Crystal  Space group  System  Theory  Remark  Cell volume per atom [Å³ per atom]  lab value
AgIn₂NiSb₂  F222, #22  -  r2SCAN+rVV10  -  20.9  -
CoSn2  Fm-3m  -  GGA-PBEsol  -  19.1  CoSn2 (I4/mcm): volume 18.42 Å³/atom (diffraction)
cesium lead triiodide  I4/mcm, #140  -  PET-OMAD-S (machine-learned potential)  -  46.8  CsPbI3 (Pnma): volume 44.39 Å³/atom (293 K, diffraction)
SnPbScI7  Cm  -  GGA-PBEsol  -  37.9  -
ZnPbSn₂Te₄  P2/m, #10  -  GGA-PBEsol  -  29.5  -
Zn₆TiO₈  Fm3̄m, #225  uniaxial [111] strain of -1.5%  PET-OMat-S (machine-learned potential)  -  10.8  -
Ti8Mo2NiPt  I4/mmm  +1.5% biaxial strain in the (100) plane  PET-OMAD-S (machine-learned potential)  -  15.4  -
Ge₄Se₃S  Pm, #6  -  rVV10  -  24.3  -
Ga₄NAs₂P  R3m, #160  -  r2SCAN+SOC  -  19.2  -
Ca₃SSe₂  Immm, #71  -  vdW-DF-cx  -  24.7  -
Sn₃TeSe₅  R3, #146  -  rev-vdW-DF2  -  27.9  -
Sc₃AlN₄  C2/m, #12  -  PET-MAD-S 1.6 (machine-learned potential)  -  10.6  -
calcium fluoride  P4₂/mnm, #136  -  PET-MAD-S 1.6 (machine-learned potential)  -  15.9  CaF2 (Fm-3m): volume 13.59 Å³/atom (diffraction)
CsLuInF7  Amm2  -  GGA-PBEsol  -  16.3  -
Ga₂AlN₃  I4̄m2, #119  uniaxial [110] strain of -1.6%  LAK  -  11.3  -
Mg₂VO₄  C2/m, #12  -  r2SCAN meta-GGA  -  11.4  -
Pb₂Sb₂O₄BrCl  Amm2, #38  -  CHGNet 0.3.0 (machine-learned potential)  doubtful: it relaxed to a cell whose proportions differ from the given one's by over 8%  21.2  -
La₃YS₆  P3m1, #156  -  SCAN0  -  25.8  -
RbBaSrO6I  R3  -  r2SCAN meta-GGA  -  18.4  -
PdPt₂TeS₄Se  P1, #1  -  optB88-vdW  -  20.5  -
barium zincate  R3̄m, #166  2 GPa  GGA-PBEsol  -  20.9  BaZnO2 (P3121) at ambient pressure: volume 16.84 Å³/atom (diffraction)
RuAsTe  P2₁/c, #14  -  r2SCAN meta-GGA  -  19.9  -
Sc₆Al₂CN  Fm3̄m, #225  uniaxial [111] strain of +2.4%  MS1  -  18.3  -
K₂AuBr₂Cl₂  Cmmm, #65  (001) biaxial strain, ε = -1%  PET-OMAD-S (machine-learned potential)  -  30.0  -